With PBEsol+D3(BJ), we obtain for C26H12Se8 (space group #2) (lattice fixed to that of C26H12S8) (remark: doubtful) a m_e* of 3.15 m_0.
With rVV10, we obtain for C4H6N6O3 (space group #15) (+1.2% isotropic strain within the (001) plane) (remark: doubtful) a reciprocal of the direction-averaged inverse hole effective mass of 5.120 m_0.
Calculations on Hf2ZrTiO8 (space group #111) (+1% isotropic strain within the (001) plane) with r2SCAN yield a V/N of 10.8 Å3/atom.
Calculations on Al8As7Sb (space group #146) with PBEsol (remark: without LO-TO splitting) yield a highest-frequency Γ mode without LO–TO splitting of 342 cm^-1.
With B1WC, we obtain for Ag4HgGe2S7 (space group Cc) a calculated E_g^dir of 1.602 eV.
In experiments on CrCl3 (rhombohedral low-temperature phase, R-3), the saturation moment per atom is 0.75 μB (in a saturating field, 2 K, magnetization). With r2SCAN-L, we obtain for chromium trichloride (space group #221) a total magnetic moment per atom of 0.75 Bohr magnetons per atom.
With WC, we obtain for In7Pb5 (space group #25) a calculated energy band gap of 0.00 eV.
Calculations on InAl3N2As2 (space group #35) (lattice fixed to that of InGa3N2As2) with PBEsol yield a N(E) within ~0.2 eV of E_F of 0.160 states/eV per atom.
Calculations on In2CrO6 (space group #121) (lattice fixed to that of In2MoO6) with r2SCAN yield an elastic stiffness c33 of 206.0 GPa, an elastic stiffness c44 of 23.88 GPa, a Poisson's ratio from the Hill-averaged bulk and shear moduli of 0.348, a longitudinal acoustic velocity (polycrystalline average) of 5.674 km s⁻¹, a polycrystalline shear wave velocity of 2.739 km s⁻¹ and an elastic-constant Debye temperature T_D of 390.5 K.
As measured, unstrained NiTiO3 (R-3) has a saturation moment per atom of 0.446 μB (in a saturating field, 1.5 K, pulsed-field magnetisation). Calculations on ilmenite NiTiO3 (space group R-3) (+2% uniaxial strain along [0001], other dimensions held) with PBEsol yield a total magnetic moment per atom of 0.40 Bohr magnetons per atom.
With r2SCAN+D3(BJ), we obtain for Ti3S3Se2Te (space group #156) (remark: doubtful: it includes the strain energy of another functional's geometry) a formation energy from the elements of -1.21 eV/atom.
With r2SCAN, we obtain for TaW4V4 (space group #139) a crystallographic density D_x of 13.87 g/cm^3, an average nearest-neighbor distance ⟨d_NN⟩ of 2.650 Å, a unit cell dimension a of 9.308 Å, a unit-cell edge length c of 3.096 Å and an average distance from the V site to its 8 nearest neighbors of 2.668 Å.
With RPA@r2SCAN, we obtain for AuPd4In (space group #65) a formation energy from the elements of -0.35 eV/atom.
With HISS, we obtain for Ta4Au (space group I4/m) a N(E) within ~0.2 eV of E_F of 0.651 states/eV per atom.
With r2SCAN, we obtain for Pb3Zn2Se2Te3 (space group #71) a V/N of 28.5 Å3/atom.
Calculations on stillwellite-type strontium borophosphate with LC-ωPBE yield a calculated E_g^dir of 13.19 eV and a 50th-percentile optical transition energy of 21.53 eV.
Experiment gives unstrained HfN (Fm-3m) a band gap of 0 eV (a metal, no gap). Calculations on rock salt hafnium mononitride (under uniaxial strain of +2.4% in the [111] direction) with WC yield a calculated energy band gap of 0.00 eV.
Calculations on ZrPtS4 (space group #10) (uniaxial ε_[001] = +1%, ε_⊥ = 0) with LDA yield a calculated energy band gap of 0.60 eV.
With HSE06, we obtain for Ba4Sr3MgSi4 (space group Pm) a calculated energy band gap of 0.51 eV.
With MACE-MPA-0 (machine-learned potential), we obtain for AgBi3O6 (space group #10) a formation energy from the elements of -1.10 eV/atom.
When LiAlSe2 (Pna21) is measured, the band gap is 3.6 eV (powder, optical band gap). With WC, we obtain for LiAlSe2 (space group I-42d) a calculated E_g^dir of 2.950 eV.
With r2SCAN, we obtain for MnCo4Al5 (space group P4/mmm) (on the lattice of MnCo4Ga5) a N(E) within ~0.2 eV of E_F of 0.305 states/eV per atom, an electron spin polarization in an energy window around E_F of 15.40 % and a largest local magnetic moment (spin contribution) of 2.681 Bohr magnetons.
With MS0, we obtain for CaCuPH (space group P63mc) a V/N of 15.8 Å3/atom.
With PBEsol, we obtain for Y3PdNiCuGa3 (space group #174) a calculated energy band gap of 0.00 eV.
Calculations on VMnFeMg (space group #216) with PBEsol (remark: doubtful) yield a V/N of 12.5 Å3/atom.
Calculations on KMg4Bi3 (space group #166) with PBEsol yield a calculated energy band gap of 0.00 eV.
With r2SCAN, we obtain for Fr4ZnP2 (space group #166) a formation energy from the elements of -0.45 eV/atom.
Calculations on Cr6Al2GaB6 (space group C2/m) with PET-MAD-S 1.6 (machine-learned potential) yield a V/N of 9.3 Å3/atom.
Calculations on La3RuIn (space group Fmmm) with PET-OMat-S (machine-learned potential) (remark: without LO-TO splitting) yield a highest-frequency Γ mode without LO–TO splitting of 154 cm^-1.
Calculations on VPt7Ge2 (space group I4/mmm) with MS-B86bl yield a total magnetic moment per atom of 0.13 Bohr magnetons per atom.
With OFR2, we obtain for Ni3Se4 (space group Fd-3m) (+1% biaxial strain in the (001) plane) a N(E) within ~0.4 eV of E_F of 0.646 states/eV per atom.
With HLE16, we obtain for C2H2N2S (space group #62) a calculated E_g^dir of 2.438 eV.